DFT results

Sn7Te (space group Fm-3m, cubic)
functional: MACE-MPA-0 (machine-learned potential)
remark: without LO-TO splitting
highest-frequency Γ mode without LO–TO splitting: 94 cm⁻¹

CO2 (space group P42/mnm)
functional: PBEsol+D3(BJ)-ATM
remark: without LO-TO splitting
highest-frequency Γ mode without LO–TO splitting: 2343 cm⁻¹
expt.: CO2 (alpha-CO2 (cubic), Pa-3): highest zone-centre phonon 2344 cm⁻¹ (film, 65 K, infrared transmission spectroscopy)

Ni7AuSn8 (space group P-3m1, trigonal)
functional: SevenNet-0 (machine-learned potential)
remark: without LO-TO splitting
highest-frequency Γ mode without LO–TO splitting: 237 cm⁻¹

BaAgBiTe3 (space group P21/m, monoclinic)
functional: PET-MAD-S 1.6 (machine-learned potential)
remark: without LO-TO splitting
highest-frequency Γ mode without LO–TO splitting: 123 cm⁻¹

epsilon-FeSi
functional: PET-OMat-S (machine-learned potential)
remark: without LO-TO splitting
highest-frequency Γ mode without LO–TO splitting: 467 cm⁻¹
expt.: highest zone-centre phonon 454 cm⁻¹ (cubic B20, single crystal, 4 K, far-infrared reflectivity)

Hf2PtNiSi4 (space group Pm, monoclinic)
functional: PET-OMat-S (machine-learned potential)
remark: without LO-TO splitting
highest-frequency Γ mode without LO–TO splitting: 375 cm⁻¹

HfZrSi2 (space group P4/mmm, tetragonal), uniaxial strain ∥ [100]: +2%
functional: SevenNet-l3i5 (machine-learned potential)
remark: without LO-TO splitting
highest-frequency Γ mode without LO–TO splitting: 374 cm⁻¹

TiFeCoIn (space group F-43m, cubic)
functional: PBEsol
remark: without LO-TO splitting
highest-frequency Γ mode without LO–TO splitting: 250 cm⁻¹

PtCu3Al4 (space group P4/mmm, tetragonal)
functional: MACE-MPA-0 (machine-learned potential)
remark: without LO-TO splitting
highest-frequency Γ mode without LO–TO splitting: 355 cm⁻¹

Sc2MnCuC (space group P4/mmm, tetragonal)
functional: r2SCAN
remark: not the ground state; doubtful; without LO-TO splitting
highest-frequency Γ mode without LO–TO splitting: 673 cm⁻¹

CaAl2S4 (space group I422, tetragonal), ε = +1.6% along [100], all other strain components zero
functional: PBEsol
remark: without LO-TO splitting
highest-frequency Γ mode without LO–TO splitting: 506 cm⁻¹

C26H16 (space group P-1), at 2 GPa
functional: vdW-DF2
remark: without LO-TO splitting
highest-frequency Γ mode without LO–TO splitting: 3144 cm⁻¹